r2SCAN+rVV10 gives orthorhombic copper cadmium germanium sulfide a calculated band gap of 0.8 eV. Experiment gives it a band gap of 2.0 eV (wurtz-stannite, 300 K, average or recommended value).

vdW-DF-cx gives bismuth oxyselenide (I4/mmm) a lattice constant a of 3.885 Å and a lattice constant c of 12.174 Å. In the lab, it shows a = 3.88, c = 12.16 Å (tetragonal layered).

RPBE gives Sc2Co (I4/mcm) a volume of 19 Å³/atom. In the lab, it shows a volume of 19.04 Å³/atom (diffraction).

rev-vdW-DF2 predicts that C14 HfMn2 (P63/mmc) has a formation energy of -0.3 eV/atom. In the lab, it shows a formation enthalpy of -61 kJ/mol (give or take 0.021, by direct synthesis calorimetry).

vdW-DF-cx predicts that sulvanite copper niobium sulfide (P-43m) has a formation energy of -0.6 eV/atom.

PBE0 predicts that ordoñezite (zinc antimonate) has a calculated band gap of 3.6 eV. In the lab, it shows an optical gap of 3.38 eV (the weak onset of a forbidden direct transition, at an unstated temperature, from a Tauc plot, on a single crystal).

BEEF-vdW gives cubic niobium carbide (remark: the same as without the splitting, since it is a metal in BEEF-vdW) a highest phonon at Γ with LO-TO splitting of 514 cm⁻¹.

MS2 predicts that Ba4Au3Ge20 (Pm-3n) has a volume of 23 Å³/atom. When it is measured, the volume is 23.32 Å³/atom (diffraction).

r2SCAN0 predicts that α-boron suboxide has a calculated band gap of 3.7 eV.

rev-vdW-DF2 predicts that rubidium carbonate (P21/c) has a volume of 18 Å³/atom. In the lab, it shows a volume of 17.98 Å³/atom (diffraction).

r2SCAN+U gives MnNb2O6 (Pbcn) a volume of 12 Å³/atom. When it is measured, the volume is 11.73 Å³/atom (diffraction).

r2SCAN+D3 gives cobalt triphosphide skutterudite a bulk modulus of 164 GPa. Measurements on it find a bulk modulus of 152 GPa (skutterudite).

rev-vdW-DF2 predicts that Pb3(B3O7)(NO3) (Pnma) has a formation energy of -1.7 eV/atom.

vdW-DF-cx predicts that europium(II,III) sulfide (I-43d) has a lattice constant a of 8.440 Å. In the lab, it shows a = 8.537 Å (Th3P4 type).

BEEF-vdW gives full-Heusler Fe2MnSi a spin moment of Fe of 0.64 μB and a spin moment of Mn of 2.55 μB. In the lab, it shows an ordered moment of 2.3 μB (L2_1 full Heusler, for Mn, neutron diffraction).

B3LYP predicts that NbRh3 (Pm-3m) has an elastic constant C33 of 409 GPa, an elastic constant C44 of 171 GPa and an elastic constant C66 of 171 GPa.

r2SCAN+rVV10 gives pyrite-type nickel disulfide a volume of 15 Å³/atom. Experiment gives it a volume of 15.24 Å³/atom (135 K, diffraction).

PET-OMat (a learned potential that was trained on PBE), at its own relaxed structure and not DFT's predicts that La3Ni (Pnma) has a formation energy of -0.2 eV/atom. Experimentally, it has a formation enthalpy of -52.1 kJ/mol.

revPBE gives LiGaSe2 (Pna21) a lattice constant a of 7.031 Å, a lattice constant b of 8.452 Å and a lattice constant c of 6.729 Å. Measurements on it find a = 6.832, b = 8.237, c = 6.535 Å (diffraction, on the paper's own axes).

PBE0 gives YLF (YLF) (remark: the highest polar mode's) a TO phonon at Γ of 426 cm⁻¹.

r2SCAN+D4 gives thortveitite-type manganese pyrophosphate (C2/m) a spin moment of Mn of 4.21 μB.

r²SCAN gives strontium hydroxide (Pnma) a formation energy of -2.0 eV/atom. In experiments on it, the formation enthalpy is -959.4 kJ/mol (298 K).

r2SCAN0 predicts that half-Heusler ZrCoSb has a calculated band gap of 2.4 eV.

r2SCAN+rVV10 predicts that tetragonal trinickel phosphide has a bulk modulus of 229 GPa. In the lab, Ni3P (I-4) shows a bulk modulus of 195 GPa (schreibersite, 298 K, isothermal, third-order Birch-Murnaghan fit, powder and single-crystal data, synchrotron XRD compression).